Relaxed structures from a DFT study of interstitial Ni in La2O3 (P-3m1)

They can include metastable forms and reference structures, such as a clean host or a free molecule. Learned potentials proposed many of the starting structures, and made any amorphous part.

A periodic cell (La24NiO36, charge +1, atomic moments summing to 1 μB), relaxed in r2SCAN with forces of up to 0.20 eV/Å left:
61
Lattice="7.8705 0 -6.1266 -3.9353 6.8161 -6.1266 3.9353 6.8161 6.1266" pbc="T T T"
O 1.94 5.65 -8.28
O 5.874 5.65 -8.292
O 3.925 9.063 -8.314
La 3.931 4.499 -7.651
La 2.007 7.897 -7.681
La 5.84 7.926 -7.591
O 3.893 6.821 -6.164
O 5.896 10.215 -6.176
O 5.887 3.337 -6.129
O 7.871 6.743 -6.088
O -0.014 6.792 -5.921
La -0.002 9.406 -5.167
La -2.02 5.608 -4.658
La 1.97 5.62 -4.692
La 5.945 5.657 -4.663
La 7.892 2.238 -4.622
La 3.964 2.251 -4.615
La 3.891 9.062 -4.614
La 7.848 9.057 -4.628
La 5.893 12.463 -4.642
O -0.014 4.497 -3.987
O 3.959 4.522 -3.997
O 7.871 4.5 -3.96
O -1.914 7.911 -3.96
O 1.883 7.931 -3.978
O 5.872 7.939 -4.016
O 3.938 11.333 -3.96
O 7.828 11.32 -3.96
O 5.901 1.105 -3.945
Ni -0.014 7.536 -3.638
O 0.004 2.245 -2.18
O 1.96 5.68 -2.224
O 5.937 5.694 -2.233
O 9.85 5.663 -2.189
O -0.015 8.96 -2.166
O 3.927 9.069 -2.203
O 7.872 9.059 -2.2
O 1.967 12.468 -2.169
O 3.934 2.284 -1.988
La -0.009 4.534 -1.556
La 3.951 4.66 -1.645
La -0.019 11.277 -1.587
La 1.911 1.085 -1.541
La 7.892 4.53 -1.533
La 2.01 7.943 -1.472
La 9.836 7.936 -1.527
La 5.912 7.95 -1.546
La 3.918 11.302 -1.532
O 3.968 6.83 -0.085
O 1.901 3.466 0.007
O 5.963 3.501 -0.002
O 7.863 6.818 0.017
O 1.941 10.199 -0.047
O 5.915 10.181 -0.017
O 0.002 13.612 -0.005
La 1.916 5.696 1.506
La 5.951 5.703 1.494
La 3.949 9.069 1.5
O 3.944 4.568 2.102
O 1.973 7.957 2.134
O 5.929 7.956 2.19

A periodic cell (La24NiO36, charge +1, atomic moments summing to 1 μB), relaxed in r2SCAN with forces of up to 0.13 eV/Å left:
61
Lattice="7.8705 0 -6.1266 -3.9353 6.8161 -6.1266 3.9353 6.8161 6.1266" pbc="T T T"
Ni 3.936 6.818 -9.193
O 5.726 5.841 -8.349
O 3.982 8.824 -8.343
O 1.896 5.618 -8.216
La 6.054 8.023 -7.558
La 3.887 4.511 -7.51
La 1.889 7.91 -7.527
O 1.999 10.16 -6.193
O 2.033 3.35 -6.085
O 5.905 3.411 -6.127
O 0.001 6.819 -6.127
O 5.904 10.225 -6.129
O 3.906 6.75 -5.94
La 7.921 2.309 -4.744
La -1.887 5.724 -4.729
La 5.752 12.428 -4.699
La 3.993 2.226 -4.575
La 2.004 5.662 -4.582
La 5.886 5.691 -4.579
La 3.941 9.021 -4.593
La 0.033 9.109 -4.6
La 7.902 9.212 -4.572
O -0.021 4.572 -3.953
O -1.894 8.016 -4.038
O 5.968 7.972 -3.961
O 3.866 11.308 -3.97
O 6.081 0.977 -3.907
O 3.96 4.498 -3.918
O 7.856 4.495 -3.934
O 1.966 7.939 -3.931
O 7.824 11.628 -3.914
O 3.958 2.246 -2.179
O -0.024 2.323 -2.211
O 1.962 5.672 -2.163
O 9.775 5.661 -2.169
O 0.069 9.143 -2.162
O 7.888 9.142 -2.196
O 1.973 12.514 -2.2
O 5.928 5.666 -2.135
O 3.956 9.058 -2.146
La 7.839 4.421 -1.558
La -0.056 4.596 -1.557
La 9.856 7.944 -1.55
La 1.933 1.159 -1.549
La 3.927 4.532 -1.502
La 1.993 7.93 -1.492
La 5.932 7.949 -1.506
La 3.904 11.342 -1.531
La -0.002 11.431 -1.54
O -0.014 6.79 -0.062
O 1.903 3.469 -0.045
O 3.937 6.819 -0.002
O 7.884 6.846 0.057
O 1.936 10.291 0.063
La 1.94 5.688 1.501
La 5.878 5.708 1.487
La 3.945 9.102 1.499
O 3.916 4.578 2.139
O 1.943 7.968 2.132
O 5.91 7.966 2.16
O 3.967 6.884 5.934

A periodic cell (La24NiO36, charge +2), relaxed in HSE06 with forces of up to 0.14 eV/Å left:
61
Lattice="7.8705 0 -6.1266 -3.9353 6.8161 -6.1266 3.9353 6.8161 6.1266" pbc="T T T"
O 5.854 5.628 -8.271
O 3.945 9.06 -8.327
O 1.89 5.663 -8.223
La 2.053 7.914 -7.696
La 3.9 4.496 -7.641
La 5.845 7.904 -7.565
O 3.856 6.861 -6.157
O 5.98 10.173 -6.236
O 5.929 3.32 -6.102
O -3.894 6.821 -6.083
O -0.056 6.953 -5.594
La 0.024 9.554 -5.347
La 1.932 5.604 -4.691
La 5.966 5.652 -4.667
La 3.977 2.241 -4.635
La 7.905 2.247 -4.617
La -2.05 5.605 -4.614
La 3.869 9.023 -4.608
La 7.847 9.067 -4.61
La 5.898 12.476 -4.621
O -0.048 4.468 -4.012
O 3.954 4.522 -4.034
O 7.886 4.513 -3.951
O 1.807 7.942 -3.966
O 5.87 7.938 -4.021
O 3.964 11.297 -3.959
O 5.901 1.112 -3.931
O -1.88 7.899 -3.901
O 7.8 11.326 -3.92
Ni -0.038 7.676 -3.775
O 1.945 5.666 -2.281
O 5.952 5.692 -2.258
O -0.024 8.845 -2.308
O 0.009 2.236 -2.186
O 9.882 5.661 -2.178
O 3.902 9.024 -2.218
O 7.872 9.052 -2.17
O 2.002 12.467 -2.144
O 3.942 2.301 -1.887
La 3.952 4.714 -1.713
La -0.017 4.524 -1.564
La 5.908 7.936 -1.556
La -0.002 11.224 -1.616
La 3.912 11.224 -1.563
La 1.885 1.085 -1.543
La 7.909 4.523 -1.542
La 1.976 7.903 -1.456
La 9.845 7.934 -1.526
O 3.954 6.807 -0.115
O 1.855 10.145 -0.107
O 1.875 3.495 0.005
O 6.016 3.527 -0.009
O 0.021 6.75 0.021
O 7.876 6.808 0.049
O 5.879 10.165 -0.025
La 1.927 5.705 1.522
La 5.995 5.713 1.508
La 3.957 9.049 1.512
O 3.973 4.582 2.09
O 1.972 7.956 2.146
O 5.95 7.961 2.201

A periodic cell (La24NiO36, charge +3, net moment 1 μB), relaxed in DD-RSH-CAM with forces of up to 0.10 eV/Å left:
61
Lattice="7.8705 0 -6.1266 -3.9353 6.8161 -6.1266 3.9353 6.8161 6.1266" pbc="T T T"
O 3.959 9.049 -8.363
O 5.849 5.656 -8.297
O 1.888 5.67 -8.228
La 3.898 4.499 -7.665
La 2.066 7.93 -7.735
La 5.799 7.913 -7.497
O 3.822 6.892 -6.155
O 5.945 10.15 -6.228
O 5.972 3.326 -6.097
O 7.896 6.708 -6.078
O -3.846 6.836 -6.065
O -0.048 6.971 -5.525
La 0.029 9.565 -5.422
La 3.97 2.223 -4.657
La 1.971 5.565 -4.732
La 5.996 5.638 -4.652
La 7.888 2.268 -4.64
La -2.092 5.572 -4.641
La 3.876 9.03 -4.599
La 7.842 9.051 -4.601
La 5.881 12.479 -4.631
O 3.96 4.511 -4.052
O 5.901 1.115 -3.955
O -0.049 4.502 -4.024
O 5.866 7.934 -4.023
O 1.736 7.996 -3.954
O 3.964 11.293 -3.961
O 7.896 4.505 -3.929
O -1.797 7.935 -3.888
O 7.784 11.318 -3.925
Ni -0.027 7.648 -3.701
O 1.929 5.713 -2.331
O 5.951 5.688 -2.261
O 0.005 2.249 -2.202
O 9.899 5.662 -2.157
O -0.021 8.773 -2.202
O 3.898 9.016 -2.218
O 7.87 9.057 -2.165
O 1.998 12.466 -2.147
O 3.935 2.297 -1.863
La 3.937 4.732 -1.749
La 1.862 1.09 -1.571
La -0.019 4.536 -1.569
La 5.912 7.923 -1.564
La 0.001 11.215 -1.627
La 3.915 11.218 -1.592
La 7.911 4.518 -1.542
La 9.844 7.941 -1.543
La 2.02 7.897 -1.367
O 3.938 6.78 -0.131
O 1.855 10.17 -0.089
O 1.881 3.516 -0.012
O 6.025 3.514 -0.019
O 7.868 6.806 0.046
O 5.876 10.198 -0.012
La 1.931 5.688 1.545
La 5.991 5.702 1.505
La 3.956 9.072 1.523
O 3.978 4.531 2.096
O 1.977 7.954 2.137
O 5.939 7.958 2.189

A periodic cell (La24NiO36, charge +2, net moment 2 μB), relaxed in DD-RSH-CAM:
61
Lattice="7.8705 0 -6.1266 -3.9353 6.8161 -6.1266 3.9353 6.8161 6.1266" pbc="T T T"
Ni 3.936 6.817 -9.192
O 2.2 5.809 -8.282
O 5.672 5.821 -8.281
O 3.93 8.819 -8.279
La 3.939 4.432 -7.445
La 1.865 8.007 -7.447
La 6.003 8.015 -7.449
O 1.99 3.441 -6.167
O 7.836 6.819 -6.17
O 1.977 10.189 -6.167
O 5.903 3.411 -6.128
O 0.002 6.818 -6.127
O 5.903 10.225 -6.128
O 3.935 6.811 -5.877
La 7.869 2.387 -4.812
La -1.864 5.629 -4.811
La 5.803 12.437 -4.809
La 2.022 5.689 -4.55
La 5.872 5.722 -4.552
La 3.916 9.04 -4.552
La 4.014 2.197 -4.543
La -0.102 9.063 -4.544
La 7.898 9.195 -4.544
O 6.134 0.998 -3.977
O -2.199 7.826 -3.975
O 7.876 11.633 -3.98
O 3.95 4.485 -3.926
O 7.852 4.515 -3.945
O -0.014 4.58 -3.946
O 1.911 7.972 -3.928
O 5.949 7.995 -3.93
O 3.969 11.356 -3.947
O 3.95 2.241 -2.185
O -0.013 2.335 -2.204
O 9.794 5.641 -2.199
O -0.032 9.095 -2.183
O 7.891 9.121 -2.185
O 2.027 12.48 -2.201
O 1.956 5.682 -2.141
O 5.91 5.671 -2.141
O 3.943 9.1 -2.144
La 1.915 1.131 -1.579
La 7.844 4.441 -1.587
La -0.078 4.623 -1.588
La 9.872 7.913 -1.58
La 0.021 11.41 -1.578
La 4.04 11.389 -1.586
La 3.922 4.538 -1.501
La 5.917 7.945 -1.501
La 1.972 7.967 -1.501
O 1.948 3.379 0.038
O 3.937 6.818 -0.001
O 7.905 6.815 0.039
O 1.958 10.261 0.037
La 1.955 5.691 1.498
La 5.9 5.668 1.498
La 3.95 9.098 1.498
O 3.929 4.536 2.141
O 1.961 7.964 2.137
O 5.916 7.954 2.138
O 3.937 6.826 5.872

A periodic cell (La24NiO36, charge +1, net moment 1 μB), relaxed in DD-RSH-CAM with forces of up to 0.18 eV/Å left:
61
Lattice="7.8705 0 -6.1266 -3.9353 6.8161 -6.1266 3.9353 6.8161 6.1266" pbc="T T T"
Ni 4.701 6.385 -9.38
O 1.988 5.646 -8.314
O 3.955 9.142 -8.237
O 5.774 5.772 -7.813
La 1.992 7.935 -7.634
La 3.857 4.427 -7.482
La 5.969 8.105 -7.48
O 5.882 3.273 -6.112
O 0.041 6.85 -6.094
O 6.025 10.307 -6.141
O 3.701 6.914 -5.97
La -1.77 5.573 -5.22
La 3.976 2.225 -4.589
La 7.866 2.316 -4.613
La 1.958 5.737 -4.565
La 5.858 5.707 -4.648
La 3.845 9.037 -4.615
La -0.068 9.087 -4.588
La 7.902 9.136 -4.559
La 5.911 12.468 -4.646
O 3.921 4.526 -4.016
O -0.095 4.603 -3.972
O 7.826 4.584 -4.011
O 5.896 7.968 -4.035
O 3.928 11.349 -3.99
O 5.943 1.099 -3.934
O -2.03 7.855 -3.874
O 1.889 7.978 -3.885
O 7.971 11.457 -3.879
O -0.002 2.333 -2.203
O 3.949 2.27 -2.192
O 5.861 5.685 -2.224
O 9.785 5.704 -2.217
O -0.026 9.139 -2.181
O 3.923 9.052 -2.223
O 7.844 9.073 -2.166
O 1.937 5.652 -2.142
O 1.994 12.494 -2.014
La 1.948 1.216 -1.576
La -0.082 4.589 -1.557
La 7.824 4.596 -1.553
La 4.015 11.29 -1.647
La -0.082 11.401 -1.594
La 3.933 4.532 -1.541
La 5.87 7.929 -1.546
La 1.931 7.954 -1.493
La 9.847 7.971 -1.515
O 5.851 10.206 -0.071
O 1.946 3.309 0.024
O 5.839 3.449 0.02
O 3.956 6.834 -0.005
O 7.85 6.788 0.003
O 11.769 6.815 -0.026
O 0.101 6.956 0.025
O 2.018 10.179 0.015
La 1.934 5.737 1.493
La 5.885 5.675 1.518
La 3.938 9.094 1.503
O 3.909 4.58 2.159
O 5.901 7.944 2.176
O 1.986 7.981 2.193

A periodic cell (La24NiO36), relaxed in DD-RSH-CAM:
61
Lattice="7.8705 0 -6.1266 -3.9353 6.8161 -6.1266 3.9353 6.8161 6.1266" pbc="T T T"
O 2.028 5.71 -8.269
O 5.901 5.681 -8.31
O 3.897 9.073 -8.347
La 5.928 7.959 -7.674
La 3.971 4.511 -7.645
La 1.959 7.968 -7.64
Ni 5.922 11.017 -6.891
O 5.865 3.411 -6.151
O 0.051 6.84 -6.092
O 3.977 6.805 -6.078
O -3.783 6.877 -6.132
O 5.931 9.611 -5.845
La 3.922 2.296 -4.619
La 7.886 2.276 -4.625
La -1.966 5.696 -4.608
La 1.931 5.681 -4.617
La 5.81 5.716 -4.644
La 3.978 9.046 -4.565
La 0.04 9.076 -4.605
La 7.845 9.008 -4.545
La 5.95 12.538 -4.536
O 5.896 1.151 -3.996
O -0.025 4.522 -3.952
O 3.878 4.531 -3.972
O 7.79 4.564 -3.99
O 1.971 7.929 -3.956
O -1.939 7.979 -3.973
O 4.009 11.357 -3.976
O 7.884 11.334 -3.949
O 5.919 7.884 -3.808
O 2.167 12.605 -2.254
O 3.934 2.28 -2.181
O 1.911 5.669 -2.192
O 5.71 5.718 -2.187
O 0.068 9.099 -2.204
O 3.921 9.098 -2.159
O -0.031 2.268 -2.145
O 9.854 5.554 -2.061
O 7.897 9.06 -2.132
La 7.529 4.526 -1.642
La 0.379 11.36 -1.633
La 1.968 1.18 -1.517
La -0.039 4.546 -1.509
La 3.828 4.542 -1.51
La 1.976 7.914 -1.508
La 9.836 7.895 -1.478
La 5.88 7.977 -1.469
La 4.043 11.345 -1.516
O 5.897 3.414 -0.102
O 2.032 10.295 -0.075
O 1.966 3.453 0.016
O 0.01 6.822 -0.002
O 3.838 6.835 0.012
O 7.732 6.867 -0.002
O 5.886 10.253 -0.049
La 6.005 5.743 1.472
La 3.896 9.071 1.547
La 1.987 5.629 1.58
O 4.051 4.569 2.134
O 5.871 8.006 2.149
O 1.983 7.863 2.254

A periodic cell (La24NiO36, charge -1, net moment 1 μB), relaxed in DD-RSH-CAM with forces of up to 0.16 eV/Å left:
61
Lattice="7.8705 0 -6.1266 -3.9353 6.8161 -6.1266 3.9353 6.8161 6.1266" pbc="T T T"
O 1.962 5.646 -8.293
O 5.817 5.667 -8.292
O 3.9 9.006 -8.277
La 3.915 4.5 -7.657
La 1.929 7.916 -7.616
La 5.858 7.934 -7.618
O 1.99 10.195 -6.178
O 5.851 3.395 -6.095
O 7.66 6.707 -6.116
O 0.012 6.84 -6.133
O 3.898 6.787 -6.061
O 5.822 10.162 -6.06
O 1.936 3.505 -6.029
La 7.818 2.174 -4.611
La 3.992 2.276 -4.61
La -2.026 5.675 -4.615
La 2.022 5.744 -4.575
La 5.866 5.661 -4.623
La -0.028 9.028 -4.605
La 3.962 9.094 -4.569
La 7.863 9.059 -4.613
La 5.847 12.463 -4.612
O 1.969 7.991 -3.966
O 7.824 11.329 -3.97
O 5.88 1.079 -3.924
O 7.735 4.387 -3.901
O 3.908 4.535 -3.92
O -0.008 4.751 -3.862
O -1.994 7.929 -3.937
O 5.909 7.946 -3.936
O 3.923 11.342 -3.914
O 5.944 5.643 -2.269
O 7.912 9.063 -2.189
O 3.946 2.263 -2.134
O 0.021 2.419 -2.119
O 9.739 5.554 -2.107
O 1.99 5.735 -2.116
O -0.038 9.065 -2.095
O 3.951 9.076 -2.131
O 1.996 12.511 -2.12
La 9.911 7.888 -1.614
La 1.95 1.149 -1.541
La 3.975 4.549 -1.514
La 7.775 4.452 -1.453
La -0.033 4.657 -1.454
La 5.95 7.865 -1.528
La 1.941 8.014 -1.545
La 0.01 11.39 -1.518
La 3.923 11.365 -1.489
O 4.473 6.515 -0.185
O 7.872 6.805 0.013
O 11.766 6.827 -0.002
O 1.962 10.403 0.017
O 1.924 3.386 0.121
Ni 3.219 7.216 0.938
La 5.859 5.718 1.601
La 4.123 9.392 1.641
La 1.825 5.328 1.661
O 1.924 7.942 2.146
O 3.941 4.382 2.221
O 6.004 8.058 2.199

A periodic cell (La24NiO36, charge -2), relaxed in DD-RSH-CAM:
61
Lattice="7.8705 0 -6.1266 -3.9353 6.8161 -6.1266 3.9353 6.8161 6.1266" pbc="T T T"
O 5.933 5.602 -8.395
O 1.978 5.651 -8.328
O 3.936 9.031 -8.302
La 3.94 4.52 -7.711
La 5.848 7.846 -7.656
La 1.952 7.914 -7.641
O 7.806 0.059 -6.157
O 5.912 3.357 -6.158
O 4.002 6.615 -6.24
O -0.037 6.79 -6.163
O 5.917 10.254 -6.217
O 2.156 3.356 -6.114
O 7.784 6.666 -6.088
La 2.02 5.547 -4.67
La -1.917 5.63 -4.672
La 7.867 9.062 -4.684
La 7.88 2.239 -4.625
La 3.955 2.254 -4.62
La 5.924 5.666 -4.623
La 0.041 9.004 -4.607
La 5.96 12.54 -4.647
La 3.851 9.168 -4.545
O 2.027 7.727 -4.12
O 7.89 11.34 -4.052
O 4.056 11.481 -4.099
O 0.035 4.49 -4.025
O -1.984 7.895 -3.994
O 5.909 7.934 -4.02
O 5.915 1.145 -3.923
O 3.989 4.504 -3.917
O 7.863 4.483 -3.939
Ni 1.675 10.47 -3.138
O -0.021 2.255 -2.261
O 7.917 9.076 -2.29
O 3.938 2.258 -2.156
O 1.991 5.647 -2.182
O 5.94 5.656 -2.165
O 9.813 5.673 -2.216
O -0.119 8.936 -2.096
O 4.137 9.017 -2.093
O 1.893 12.601 -2.145
La 2.021 8.036 -1.657
La 0.03 4.517 -1.573
La 9.848 7.935 -1.579
La 3.845 11.33 -1.638
La 1.951 1.163 -1.536
La 3.965 4.535 -1.523
La 7.887 4.471 -1.525
La 6.013 7.917 -1.548
La -0.076 11.312 -1.525
O 1.86 3.378 -0.066
O 5.942 3.359 -0.133
O 4.003 6.787 0.014
O 7.933 6.914 -0.049
O 2.009 10.184 0.046
La 3.93 9.03 1.444
La 1.917 5.654 1.456
La 5.877 5.699 1.471
O 3.815 4.526 2.056
O 1.962 7.914 2.089
O 5.921 7.959 2.15

A periodic cell (La24NiO36, charge +2), relaxed in DD-RSH-CAM:
61
Lattice="7.8705 0 -6.1266 -3.9353 6.8161 -6.1266 3.9353 6.8161 6.1266" pbc="T T T"
O 5.856 5.627 -8.261
O 3.942 9.064 -8.328
O 1.89 5.664 -8.234
La 2.056 7.915 -7.711
La 3.896 4.494 -7.646
La 5.835 7.913 -7.557
O 3.838 6.87 -6.159
O 5.988 10.181 -6.24
O 5.922 3.314 -6.106
O -3.883 6.835 -6.081
O -0.056 6.963 -5.575
La 0.031 9.555 -5.375
La 1.934 5.611 -4.687
La 5.978 5.649 -4.662
La 3.977 2.239 -4.638
La 7.909 2.243 -4.608
La -2.058 5.613 -4.608
La 3.865 9.016 -4.601
La 7.849 9.064 -4.608
La 5.894 12.474 -4.623
O -0.05 4.476 -4.007
O 3.958 4.522 -4.037
O 5.87 7.937 -4.025
O 3.965 11.293 -3.963
O 5.901 1.11 -3.935
O 7.889 4.507 -3.946
O -1.885 7.89 -3.874
O 1.806 7.941 -3.948
O 7.798 11.325 -3.917
Ni -0.04 7.694 -3.765
O 1.939 5.667 -2.282
O 5.957 5.693 -2.265
O -0.026 8.831 -2.277
O 0.011 2.235 -2.192
O 9.883 5.663 -2.178
O 3.904 9.026 -2.222
O 7.87 9.054 -2.175
O 2.001 12.467 -2.151
O 3.942 2.3 -1.876
La 3.953 4.72 -1.726
La 1.881 1.081 -1.553
La -0.017 4.517 -1.562
La 5.909 7.937 -1.565
La -0.003 11.212 -1.625
La 3.912 11.223 -1.578
La 7.913 4.525 -1.546
La 9.845 7.938 -1.536
La 1.983 7.906 -1.449
O 3.959 6.801 -0.124
O 1.857 10.151 -0.11
O 1.885 3.491 0.006
O 6.012 3.529 -0.012
O 0.022 6.736 0.035
O 7.874 6.808 0.046
O 5.873 10.171 -0.027
La 1.927 5.7 1.528
La 5.995 5.707 1.51
La 3.957 9.054 1.513
O 3.972 4.566 2.086
O 1.977 7.956 2.144
O 5.948 7.96 2.199

A periodic cell (La24NiO36, charge +2, net moment 2 μB), relaxed in DD-RSH-CAM:
61
Lattice="7.8705 0 -6.1266 -3.9353 6.8161 -6.1266 3.9353 6.8161 6.1266" pbc="T T T"
O 2.018 5.649 -8.411
O 6.095 5.857 -8.352
O 3.967 9.012 -8.339
La 1.947 7.9 -7.781
La 4.005 4.545 -7.74
La 5.747 7.983 -7.368
O 0.002 6.728 -6.413
O 2.032 3.45 -6.163
O 5.851 3.489 -6.225
O 3.844 6.81 -6.181
O 5.831 10.21 -6.167
O -3.823 6.883 -6.082
O 2.032 10.235 -6.112
O 7.849 6.63 -5.858
La 0.001 9.222 -5.115
La -2.022 5.631 -4.787
La 2.017 5.654 -4.812
La 3.945 2.288 -4.654
La 5.904 12.466 -4.679
La 8.003 2.182 -4.574
La 5.969 5.633 -4.578
La 7.839 9.028 -4.605
La 3.792 9.082 -4.552
O 5.91 1.149 -4.032
O 3.878 4.57 -3.96
O 0.013 4.691 -4.006
O -1.628 7.896 -4.016
O 1.638 7.91 -4.025
O 5.836 7.957 -4.02
O 7.907 11.331 -4.009
O 3.92 11.363 -4.008
O 7.871 4.442 -3.884
Ni 0.013 7.061 -3.044
O 1.886 12.44 -2.261
O -0.006 2.285 -2.216
O 5.889 5.679 -2.179
O 9.874 5.661 -2.155
O 1.732 5.893 -2.22
O 3.908 9.071 -2.201
O 7.88 9.074 -2.236
O 3.914 2.342 -2.082
O -0.006 8.769 -1.897
La 1.948 1.058 -1.624
La 3.837 4.683 -1.648
La 9.836 7.937 -1.551
La 5.93 7.956 -1.552
La -0.016 11.192 -1.641
La 3.94 11.408 -1.603
La 7.859 4.508 -1.503
La -0.025 4.482 -1.418
La 2.119 8.021 -1.243
O 3.923 6.765 -0.085
O 7.868 6.858 -0.062
O 1.887 3.473 -0.01
O 2.028 10.263 -0.046
La 5.873 5.67 1.456
La 1.905 5.653 1.556
La 3.967 9.188 1.562
O 3.919 4.423 2.129
O 2.005 7.973 2.098
O 5.91 7.963 2.117

A periodic cell (La24NiO36, charge +4), relaxed in HSE06 with forces of up to 0.12 eV/Å left:
61
Lattice="7.8705 0 -6.1266 -3.9353 6.8161 -6.1266 3.9353 6.8161 6.1266" pbc="T T T"
Ni 3.899 6.82 -9.158
O 5.549 5.774 -8.379
O 4.035 8.713 -8.394
O 2.192 5.816 -8.239
La 1.846 8.003 -7.426
La 3.872 4.422 -7.277
La 6.051 8.016 -7.306
O 7.767 6.682 -6.255
O 2.079 10.14 -6.203
O 5.915 3.435 -6.128
O -0.042 6.943 -6.093
O 5.984 10.222 -6.126
O 3.979 6.852 -5.904
La 7.809 2.412 -4.915
La -1.851 5.661 -4.938
La 5.814 12.472 -4.828
La 4.029 2.186 -4.533
La 2.005 5.694 -4.537
La 5.898 5.718 -4.527
La 3.911 9.043 -4.543
La -0.084 9.07 -4.529
La 7.913 9.247 -4.472
O 6.126 0.997 -3.958
O 3.946 4.481 -3.974
O -0.039 4.608 -3.973
O 4.003 11.363 -3.96
O 7.856 4.492 -3.922
O 1.909 7.966 -3.918
O 5.98 8.009 -3.933
O -2.331 7.878 -3.813
O 7.982 11.752 -3.795
O -0.032 2.31 -2.233
O 3.961 2.251 -2.2
O 9.819 5.643 -2.227
O 1.965 5.654 -2.155
O -0.037 9.06 -2.174
O 2.048 12.486 -2.206
O 5.92 5.673 -2.119
O 3.916 9.104 -2.129
O 7.882 9.147 -2.13
La 1.925 1.149 -1.618
La 7.869 4.494 -1.58
La -0.059 4.588 -1.617
La 9.85 7.9 -1.61
La 0.035 11.39 -1.597
La 4.058 11.386 -1.618
La 3.933 4.538 -1.505
La 1.971 7.927 -1.498
La 5.887 7.954 -1.488
O 5.853 10.257 -0.056
O 1.921 3.346 0.016
O 7.976 6.736 0.02
O 3.909 6.825 -0.029
O 1.866 10.345 0.101
La 1.962 5.661 1.476
La 5.928 5.669 1.484
La 3.936 9.103 1.465
O 3.959 4.517 2.093
O 1.911 7.956 2.095
O 5.924 7.959 2.088
O 3.975 6.787 5.931

A periodic cell (La24NiO36, charge +1, net moment 1 μB), relaxed in HSE06 with forces of up to 0.15 eV/Å left:
61
Lattice="7.8705 0 -6.1266 -3.9353 6.8161 -6.1266 3.9353 6.8161 6.1266" pbc="T T T"
Ni 3.948 5.897 -8.973
O 2.119 5.638 -8.392
O 5.775 5.679 -8.393
O 3.931 9.056 -8.316
La 1.97 7.936 -7.606
La 5.93 7.977 -7.641
La 3.942 4.315 -7.021
O 7.772 6.788 -6.161
O 5.966 3.388 -6.149
O 0.139 6.755 -6.125
O 3.921 6.849 -6.101
O 5.802 10.18 -6.136
La -1.812 5.709 -4.782
La 5.778 12.518 -4.78
La 7.871 2.247 -4.623
La 5.964 5.742 -4.557
La 3.949 9.094 -4.622
La 0.025 9.151 -4.594
La 7.863 9.171 -4.581
La 3.914 2.162 -4.486
La 1.957 5.767 -4.545
O 7.888 11.51 -4.391
O 3.947 4.518 -4.096
O -1.906 7.969 -4.022
O 3.914 11.381 -3.965
O 5.885 1.112 -3.939
O 7.876 4.538 -3.936
O 0.025 4.592 -3.943
O 1.961 8.007 -3.912
O 5.946 7.987 -3.923
O -0.02 2.345 -2.234
O 1.978 5.722 -2.159
O 5.891 5.682 -2.173
O 3.963 9.094 -2.192
O 7.871 9.197 -2.151
O 3.927 2.271 -2.133
O 9.816 5.685 -2.116
O 0.01 9.142 -2.128
O 1.985 12.511 -2.098
La 4 11.361 -1.562
La 1.885 1.189 -1.501
La 7.847 4.494 -1.53
La -0.038 4.592 -1.529
La 3.917 4.557 -1.508
La 1.993 8.012 -1.488
La 5.904 7.957 -1.496
La 9.873 7.989 -1.548
La 0.005 11.404 -1.48
O -0.031 0.221 -0.148
O 5.873 3.412 -0.002
O 1.966 3.483 -0.025
O 3.957 6.813 0.004
O 2.117 10.217 -0.024
O 5.87 10.161 -0.008
O 7.822 6.852 0.066
La 1.955 5.677 1.523
La 5.869 5.696 1.531
La 3.922 9.122 1.491
O 1.928 7.963 2.141
O 3.918 4.582 2.219
O 5.865 7.941 2.225

A periodic cell (La24NiO36, charge +4), relaxed in DD-RSH-CAM:
61
Lattice="7.8705 0 -6.1266 -3.9353 6.8161 -6.1266 3.9353 6.8161 6.1266" pbc="T T T"
Ni 3.936 6.818 -9.193
O 2.487 5.981 -8.264
O 5.383 5.982 -8.263
O 3.937 8.491 -8.264
La 3.934 4.43 -7.264
La 1.871 8.012 -7.265
La 6.004 8.011 -7.264
O 1.915 3.532 -6.183
O 7.791 6.713 -6.181
O 2.098 10.209 -6.182
O 5.905 3.411 -6.128
O 0.002 6.818 -6.128
O 5.905 10.227 -6.129
O 3.936 6.816 -5.683
La 7.872 2.389 -4.99
La -1.867 5.623 -4.993
La 5.803 12.441 -4.991
La 4.046 2.173 -4.5
La 2.015 5.683 -4.494
La 5.877 5.721 -4.493
La -0.14 9.046 -4.5
La 3.915 9.048 -4.495
La 7.904 9.232 -4.501
O 6.42 0.84 -3.995
O -2.485 7.654 -3.995
O 7.872 11.96 -3.995
O 3.947 4.442 -3.912
O 7.858 4.43 -3.93
O -0.093 4.616 -3.932
O 1.875 7.994 -3.912
O 5.986 8.014 -3.912
O 4.043 11.407 -3.931
O 4.03 2.204 -2.198
O -0.01 2.375 -2.22
O 9.759 5.623 -2.22
O -0.107 9.044 -2.198
O 7.884 9.206 -2.198
O 2.06 12.459 -2.218
O 1.945 5.652 -2.108
O 5.94 5.677 -2.107
O 3.921 9.125 -2.108
La 1.921 1.136 -1.636
La 7.84 4.406 -1.627
La -0.107 4.645 -1.629
La 9.865 7.915 -1.636
La 0.022 11.404 -1.637
La 4.076 11.406 -1.629
La 3.935 4.524 -1.485
La 1.949 7.965 -1.484
La 5.923 7.964 -1.485
O 3.937 6.818 -0.001
O 7.95 6.918 0.049
O 2.018 3.289 0.051
O 1.84 10.243 0.05
La 1.949 5.671 1.481
La 5.923 5.671 1.482
La 3.936 9.112 1.481
O 3.951 4.51 2.104
O 1.931 7.958 2.104
O 5.928 7.984 2.104
O 3.935 6.819 5.679
